DFT results

With DFT-HSE06, we obtain for a neutral Al-on-Sc antisite defect ($\mathrm{Al_{Sc}}$) (site 1 of 3) in tetragonal ScAlN$_2$ (No. 99) (48-atom supercell) a theoretical largest spacing between adjacent energy levels near the Fermi level of 1.380 eV and a theoretical electronic gap between occupied and empty levels of 1.380 eV.
With DFT-HSE06, we obtain for M'-YTaO4 (P2/c) a theoretical largest spacing between adjacent energy levels near the Fermi level of 5.660 eV and a theoretical electronic gap between occupied and empty levels of 5.660 eV. Experimentally, it has a band gap of 5.1 eV (powder, absorption edge and luminescence excitation).
Calculations on Cd at the Fe position ($\mathrm{Cd_{Fe}}$) in monoclinic MgFe$_2$O$_4$ (No. 10) (on 1 of 8 sublattice sites) with WC yield a theoretical largest spacing between adjacent energy levels near the Fermi level of 0.247 eV and a theoretical electronic gap between occupied and empty levels of 0.079 eV.
Calculations on Sc at the In position ($\mathrm{Sc_{In}}$) in monoclinic In$_2$GeSiO$_7$ (No. 8) (on 1 of 6 sublattice sites) with DFT-PBEsol yield a theoretical largest spacing between adjacent energy levels near the Fermi level of 2.752 eV and a theoretical electronic gap between occupied and empty levels of 2.752 eV.